[r²SCAN+rVV10] CdPd3S4 (P4_2/m): average volume per atom = 19 A^3/atom
[r2SCAN] Ru4ZnP2 (P4/mmm): average volume per atom = 13 A^3/atom
[r2SCAN] Ba3FeNb2O9 (P-3m1): formation energy from the elements = -3.0 eV per atom
[HSE06] Ba3W2O9 (R-3c): total magnetic moment per atom = 0.0 Bohr magnetons per atom
[r²SCAN+rVV10] WC-type zirconium monosulfide: G = 95 GPa, Young's modulus = 235 GPa
[r2SCAN] Hf5Al3N (P6_3/mcm), (11-22) face: specific surface energy = 2.0 J/m2
[r2SCAN] Al5C3N (P6_3mc): total magnetic moment per atom = 0.0 Bohr magnetons per atom
[HSE06] Zr26TiO54 (Fm-3m): theoretical Eg = 3.8 eV
[r²SCAN+rVV10] HgGa4As4Se (R3m): formation energy from the elements = -0.4 eV per atom
[r²SCAN+rVV10] Sc3IrO (Cmcm): crystal density = 7.14 g/cm^3, signed distance to the hull of all other phases (positive above) = 32 meV/atom, E_coh = 6.41 eV per atom, N(EF) = 0.67 per eV per atom
[r²SCAN+rVV10] Li2FeW2O8 (P-1): total magnetic moment per atom = 0.0 Bohr magnetons per atom
[r2SCAN] Y3Si5 (Fdd2): total magnetic moment per atom = 0.0 Bohr magnetons per atom
[r²SCANh] ZrTi15S32 (R-3m): average volume per atom = 20 A^3/atom
[r2SCAN] BaLa2BeO5 (P2_1/c): elongation of the equilibrium crystal shape = 1.1, equilibrium crystal shape (ECS) flatness = 1.145, Wulff area ratio A_{hkl}/A_total for the dominant form = 27 %, weighted surface energy γ̄ (Wulff shape) = 0.99 J/m2, formation energy at a particle size of 5 nm = -3.266 eV per atom, equilibrium crystal shape (ECS) sphericity Ψ = 0.94
[r2SCAN] Ti3Nb2Mo (P2_1/m): lowest antisite pair formation energy = -0.11 eV
[r²SCAN+rVV10] Ti2GeO6 (Ibam): total magnetic moment per atom = 0.0 Bohr magnetons per atom
[r2SCAN] Ag2TeS (Cmc2_1): average volume per atom = 25 A^3/atom
[HSE06] RbCrV2O7 (P2/c): theoretical lowest direct bandgap = 3.18 eV, theoretical band gap with SOC = 3.06 eV
[r2SCAN] Mo6Co7 (R-3m), (0001) face: r²SCAN ΔE_ads(Cl) = -2.142 eV
[r2SCAN] SrMg4Ag2 (I4/mmm): formation energy from the elements = -0.1 eV per atom
[PBEsol] Sc31TaAg32 (Im-3m) (remark: the magnetic order is undecided): maximum local magnetic moment = 1.01 μ_B, saturation magnetic polarisation Js = 0.00 T, modulus of the electron spin polarization P(EF) = 0.00 %, energy change from FM to the most stable non-FM ordering = -2 meV per magnetic atom
[a hybrid's calculation of manganese's light (HSE06 ΔSCF on r²SCAN+U's structure, scaled to measurement)] monazite-type calcium selenate, ion: Mn2+, site: Ca: photon energy of Mn(II) emission = 2.12 eV
[r2SCAN] InAl2N3 (Cmc2_1), (010) face: specific surface energy = 1.9 J/m2
[G₀W₀@r²SCAN] MgHg2Cd2Te5 (I-4m2): theoretical Eg^QP (G₀W₀) = 1.18 eV
[r2SCAN] Ta3AlC (Cmcm), (130) face: specific surface energy = 2.3 J/m2
[r2SCAN] TiVB4 (P6/mmm): average volume per atom = 8 A^3/atom
[r2SCAN] Hf7RhPd16Sn8 (Fm-3m): formation energy from the elements = -0.7 eV per atom
[r²SCAN (on a learned potential's structures, which DFT didn't relax again where its forces were small, with any size correction from that potential's own relaxations)] SrO3 (Aea2): Em (H_i, 3D) = 0.517 eV
[r²SCAN for the defects, against the other code's G0W0 band edges] SrNb2O4 (Pbcm): p-type limit of EF − EV(G0W0) = -1.59 eV, E_CBM(G0W0) − EF at the n-type doping limit = 0.06 eV
[G0W0 with spin-orbit coupling] Zn5SeS4 (I-4): theoretical Eg = 3.4 eV
[r2SCAN] Sr2LaSbO6 (P2_1/c): total magnetic moment per atom = 0.0 Bohr magnetons per atom
[r²SCAN, over all directions] Bi4GeS7 (C2/m): CBM effective mass = 0.27 m0